Simulation summary

| Formula | Space group | Case | Method | Remark | Result | experiment |
|---|---|---|---|---|---|---|
| NiPtO3 | P2_1/c | - | r²SCAN | - | phonon mean free path at which the normalized cumulative κL reaches 0.5 (BTE with r2SCAN, T = 300 K) 93.1 nm; fractional four-phonon contribution to the inverse lifetime of heat-carrying phonons at room temperature from Boltzmann transport theory at the r2SCAN level 2.8 % | - |
| TiSi2N4 | P6_3/mmc | - | HSE06 | - | magnetization M 0.00 μB/atom | - |
| L10 MnPt | - | - | r²SCAN | - | mean atomic volume 14.7 Å³/atom | volume 13.79 Å³/atom (diffraction) |
| BaHgGeSe4 | Ama2 | (100) surface | r²SCAN+rVV10 | - | specific surface energy 0.51 J m-2 | - |
| NaAlTe2 | I4/mcm | - | r²SCAN+rVV10 | - | formation energy -0.81 eV/atom | - |
| BaSnP2 | I-42d | - | HSE06+D3 | - | calculated smallest direct band-gap energy Eg,dir 1.54 eV; ρ_calc 4.83 g/cc; energy above the convex hull of competing phases 79 meV atom⁻¹ | - |
| Fe8Os8Al28Si3 | P2 | - | r²SCAN | - | mean atomic volume 13.3 Å³/atom | - |
| NiZnGa4 | P4/mmm | - | PBEsol | - | mean atomic volume 15.5 Å³/atom | - |
| SrW2O6 | C2/m | - | r²SCAN+U | - | calculated smallest direct band-gap energy Eg,dir 2.01 eV | - |
| V8O15F | Pmm2 | - | r²SCAN+U | - | magnetization M 0.38 μB/atom | - |
| Sc4SbTe3 | I4/mmm | - | r²SCAN+rVV10 | - | calculated bandgap 0.00 eV | - |
| KGa3SnP4 | P3m1 | - | r²SCAN+rVV10 | - | shear elastic modulus 40 GPa; tensile modulus 99 GPa | - |
| ZnFeSe2 | R3m | - | HSEsol | the magnetic order is undecided | maximum magnetic moment on an individual atom 3.45 μ_B; μ_0M_s 0.00 T; lowest energy among non-FM spin configurations, referenced to FM -78 meV per magnetic atom | - |
| ScSbS3 | R3m | - | r²SCAN+rVV10 | - | mean atomic volume 22.7 Å³/atom | - |
| NbTeI3 | P2/c | temperature: 600, bands: hse06, carriers: electrons, doping: 19 | phonons at Γ and the response to a field (r²SCAN+rVV10) | - | static dielectric constant εs (AMSET input) 10.1; ħω_po 13 meV | - |
| Mg4Be16Se17S3 | P-4m2 | (1 0 1) slab | r²SCAN+rVV10 | - | specific surface energy 0.76 J m-2 | - |
| SrZrSe3 | Pnma | - | r²SCAN+rVV10 | - | shear elastic modulus 29 GPa; tensile modulus 74 GPa | - |
| Y2Pd5Ga3 | Cmc2_1 | - | r²SCAN | - | ρ_calc 8.77 g/cc; energy above the convex hull of competing phases 37 meV atom⁻¹; atomization energy per atom 4.57 eV/atom; total density of states (TDOS) at EF 0.40 per eV per atom | - |
| Ti2Ta8O | C2/m | - | r²SCAN | - | magnetization M 0.00 μB/atom | - |
| Cd3Ga2Si2As2P2S4 | P2 | - | r²SCAN with the gap of HSE06, with independent particles | - | film extinction coefficient at 633 nm 0.00; Re(ñ) of the film at 633 nm 2.89 | - |
| MoNiB | Pnma | - | r²SCAN | - | ρ_calc 8.98 g/cc; energy above the convex hull of competing phases 15 meV atom⁻¹; atomization energy per atom 5.90 eV/atom; total density of states (TDOS) at EF 0.59 per eV per atom | - |
| AgGaSnSiP4 | I-4 | (1 0 0) slab | r²SCAN | - | specific surface energy 0.79 J m-2 | - |
| CsRb2TlRe4Te10 | R3 | - | r²SCAN+rVV10 | - | shear elastic modulus 9 GPa; tensile modulus 24 GPa | - |
| AgMg4V3O12 | I-42d | - | r²SCAN | - | calculated bandgap 2.45 eV | - |